Q: What does DFT (r2SCAN) give for Cd3Hg3S4Te2 in P3m1 (remark: doubtful)?
A: The lattice thermal conductivity at 300 K, averaged over x, y and z is 0.792 W/mK, the lattice thermal conductivity in the c direction at 300 K is 0.353 W/mK and the lattice thermal conductivity (κxx + κyy + κzz)/3 at 300 K with one isotope per element is 0.800 W/mK.

Task: estimate the DFT (r2SCAN) result for Cs2ZnCl4F in P4/mmm.
Answer: atomic volume 31.3 A^3/atom

Task: estimate the DFT (r2SCAN) result for Ta5NbC4 in P4/m.
Answer: average DOS within approximately ±0.2 eV of the Fermi level 0.398 states/eV per atom

Task: estimate the vdW-DF-cx result for NaMnSe2 in I-4m2.
Answer: average DOS within approximately ±0.2 eV of the Fermi level 0.374 states/eV per atom, average Fermi velocity 3.658 10⁵ m/s, electron spin polarization in an energy window around EF 100 % and largest on-site spin moment 3.746 Bohr magnetons

Q: What does DFT-LDA give for VNb2Mn3 in P4/mmm?
A: The theoretical bandgap is 0.00 eV.

Q: What does DFT (PBEsol) give for polonium dioxide in Fm-3m (biaxially strained by +2% in the (001) plane)?
A: The lowest optical-branch frequency at the BZ center (negative for an imaginary mode) is 80.62 cm-1.

Task: estimate the DFT (PBEsol) result for BeSnGe2P4 in I-4.
Answer: formation enthalpy 0.02 eV/atom

Task: estimate the DFT (r2SCAN) result for CuInSnSe4 in I-4.
Answer: lowest optical-branch frequency at the BZ center (negative for an imaginary mode) 62.27 cm-1 and lattice thermal conductivity in the c direction at 300 K 5.449 W/mK

Task: estimate the SCAN result for BaSr2Tl3S3Cl3 in Cm (remark: doubtful: it includes the strain energy of another functional's geometry).
Answer: formation enthalpy -1.81 eV/atom

Task: estimate the PET-OMat-S (machine-learned potential) result for HfCuGa in P-6m2.
Answer: VRH shear modulus G 73.59 GPa, Hill-averaged Young's modulus 184.4 GPa, elastic stiffness constant C11 233.4 GPa, elastic stiffness constant C12 78.91 GPa, elastic stiffness constant C13 85.98 GPa and elastic stiffness constant C33 164.5 GPa

Q: What does DFT (PBEsol) give for BeZn3Te4 in R3m?
A: The εs is 10.7.

Q: What does hybrid DFT (HSE06) give for LaCuN in P4/nmm?
A: The formation enthalpy is -0.75 eV/atom.

Task: estimate the DFT (r2SCAN) result for MgTlInCl4 in Cm (remark: doubtful).
Answer: hole conductivity effective mass (directional harmonic mean) 2.541 m_e

Task: estimate the DFT (r2SCAN) result for ordered In0.2Al0.8P0.6As0.4 in Imm2.
Answer: atomic volume 22.4 A^3/atom

Task: estimate the DFT (PBEsol) result for ordered BeGeP1.5Sb0.5 in C2.
Answer: VRH shear modulus G 56.42 GPa, Hill-averaged Young's modulus 136.9 GPa, Voigt-Reuss-Hill Poisson ratio ν_VRH 0.213, isotropic aggregate VP 6.112 km s⁻¹ and S-wave velocity of the polycrystalline material 3.691 km s⁻¹

Task: estimate the DFT (PBEsol) result for ordered Mg0.5Zn0.5O in R3m ((0001) biaxial strain, ε∥ = -1.5%, ε⊥ = 0).
Answer: ⟨dNN⟩ 1.951 Å, minimum distance from Zn to its nearest neighbors 1.953 Å and longest Zn–neighbour distance in the first coordination sphere 1.961 Å

Q: What does PET-OMAD-S (machine-learned potential) give for Li2GeMoN4 in I-4 ((001) biaxial strain, ε∥ = +2%, ε⊥ = 0)?
A: The lowest optical-branch frequency at the BZ center (negative for an imaginary mode) is 240.9 cm-1.

Task: estimate the HLE16 result for Li3TaSSe3 in R3m.
Answer: conduction-band effective mass 2.67 m_e

Q: What does DFT (r2SCAN) give for Sc7Ti in P-6m2?
A: The formation enthalpy is 0.05 eV/atom.

Q: What does WC give for Ni3Sn in P63/mmc (remark: doubtful: it includes the strain energy of another functional's geometry)?
A: The formation enthalpy is -0.22 eV/atom.
Experiment gives it a formation enthalpy of -24.6 kcal/mol (MgCd3 type, 298 K).

Q: What does r²SCAN+rVV10 give for WMo3S6Te2 in P3m1 (+2.4% biaxial strain in the (0001) plane, other dimensions held) (remark: without LO-TO splitting)?
A: The highest-frequency Γ mode without LO–TO splitting is 443 cm-1.

Q: What does MACE-MPA-0 (machine-learned potential) give for Ac2YTl3Te6 in C2/m (biaxially strained by -1% in the (010) plane)?
A: The strain energy per atom is 1.369 meV per atom and the average in-plane stress (tensile positive) is -0.566 GPa.

Q: What does DFT (PBEsol) give for RbLi2InBr5Cl in P1?
A: The conduction-band effective mass is 0.63 m_e.

Task: estimate the SevenNet-0 (machine-learned potential) result for K2Li2TiSe4 in C222 (remark: without LO-TO splitting).
Answer: highest-frequency Γ mode without LO–TO splitting 393 cm-1

Task: estimate the DFT (r2SCAN) result for MgCdSn2O6 in Pm.
Answer: atomic volume 14.1 A^3/atom

Task: estimate the DFT (r2SCAN) result for CsSrTlCl6 in P312.
Answer: atomic volume 38.1 A^3/atom

Task: estimate the DD-r²SCANH result for K2MoOF5 in I4mm.
Answer: magnetization M 0.11 μ_B/atom

Task: estimate the PET-OMat-S (machine-learned potential) result for TiMoWAl in P4mm.
Answer: atomic volume 15.9 A^3/atom

Q: What does PET-OMat-S (machine-learned potential) give for tetragonal indium monotelluride?
A: The formation enthalpy is -0.31 eV/atom.
Experiment gives it a formation enthalpy of -71.2 kJ/mol (298.15 K, direct synthesis in a calorimetric bomb).

Q: What does HISS give for ordered Sn1.5Si1.5Pb in Amm2?
A: The average DOS within approximately ±0.2 eV of the Fermi level is 0.034 states/eV per atom.

Task: estimate the MACE-MPA-0 (machine-learned potential) result for LaAuCdGe2 in I-4m2.
Answer: formation enthalpy -0.51 eV/atom

Q: What does CAM-B3LYP give for K3In2Br5 in I4/mmm (+2.25% shear deformation between [110] and [001])?
A: The lowest optical-branch frequency at the BZ center (negative for an imaginary mode) is 18.18 cm-1.